TaWV$_2$C$_4$ in P2/m
functional: optB88-vdW
calculated bandgap: 0.0 eV

Na$_2$TlPO$_4$ in Imm2
functional: MACE-MPA-0 (machine-learned potential)
volume per atom: 16 Å3/atom

Mg$_2$Cd$_3$S$_4$Te in R3m, fixed Mg$_2$Zn$_3$S$_4$Te cell
functional: DFT (r2SCAN)
remark: without LO-TO splitting
top zone-centre optical mode: 467 cm^-1

RuPt in P4/mmm, +4.5% shear deformation between [100] and [001]
functional: PBEsol+DMFT
calculated bandgap: 0.0 eV

Hf2ZrCuN in P4/mmm
functional: r²SCAN+SOC
volume per atom: 17 Å3/atom

TaOs2In in Fm-3m
functional: AM05
calculated bandgap: 0.0 eV

TlPbGaCl$_6$ in P3
functional: DFT (PBEsol)
remark: without LO-TO splitting
top zone-centre optical mode: 282 cm^-1

Y$_4$OS$_3$ in Cmmm
functional: MACE-MPA-0 (machine-learned potential)
G$_{VRH}$: 54.28 GPa
E$_{Hill}$: 137.3 GPa
ν (Hill average): 0.265
longitudinal wave velocity of the polycrystalline aggregate: 5.845 km s⁻¹
speed of sound (shear waves, polycrystal): 3.305 km s⁻¹
elastic Debye temperature θ$_D$: 406.3 K

ZrSe in P4/nmm
functional: hybrid DFT (HSE06)
calculated bandgap: 0.0 eV

ditantalum carbide (Ta$_2$C) in P-31m
functional: hybrid DFT (HSE06)
density of states N(E) averaged over approximately E$_F$ ± 0.2 eV: 0.257 states/eV per atom

MgNi$_3$S$_4$ in P-43m, fixed MnNi$_3$S$_4$ cell
functional: BEEF-vdW
density of states N(E) averaged over approximately E$_F$ ± 0.2 eV: 0.893 states/eV per atom

Ag$_3$Sb in Pmmn, +2.25% (010) biaxial strain
functional: DFT (PBEsol)
volume per atom: 19 Å3/atom
observed: unstrained Ag3Sb (Pmmn): volume 19.03 Å³/atom (diffraction)

RhAl3 in C2/c
functional: N12
volume per atom: 14 Å3/atom

RuCd$_2$ in P4/mmm
functional: rSCAN
maximum site-projected spin moment: 0.573 μ_B

half-Heusler HfPtGe, +2.4% [001] uniaxial strain
functional: DFT-LDA
remark: without LO-TO splitting
top zone-centre optical mode: 187 cm^-1

HgZn4SeTe4 in Cm
functional: DFT (r2SCAN)
volume per atom: 29 Å3/atom

BaMg$_2$In$_2$ in I4/mmm
functional: hybrid DFT (HSE06)
calculated bandgap: 0.0 eV

LaRu$_2$In$_2$C in P4/mmm
functional: r²SCAN+SOC
volume per atom: 18 Å3/atom

rhombohedral lanthanum aluminum oxide in R-3c, +1% [11-20] uniaxial strain
functional: DD-PBE0
calculated bandgap: 5.5 eV
observed: unstrained LaAlO3 (perovskite, R-3c): band gap 5.6 eV

Ca$_6$S$_5$Se in C2/m
functional: BEEF-vdW
hole effective mass m$_h$* harmonically averaged over directions: 0.530 m_0

Li3SbTe4 in I-42m
functional: DFT (r2SCAN)
remark: without LO-TO splitting
top zone-centre optical mode: 339 cm^-1

Ga$_8$NP$_7$ in P-4m2
functional: evGW0@r²SCAN
calculated direct gap E$_g$,dir: 1.381 eV

Heusler FeCo$_2$In in Fm-3m
functional: r²SCAN+rVV10
density of states N(E) averaged over approximately E$_F$ ± 0.2 eV: 0.645 states/eV per atom
Fermi velocity averaged over the Fermi surface: 3.722 10⁵ m/s
spin polarisation in the vicinity of the Fermi level: -47.96 %
maximum site-projected spin moment: 3.058 μ_B

Co$_4$P$_4$SeS$_3$ in R3, -1.2% (10-10) biaxial strain
functional: evGW0@r²SCAN
calculated direct gap E$_g$,dir: 1.804 eV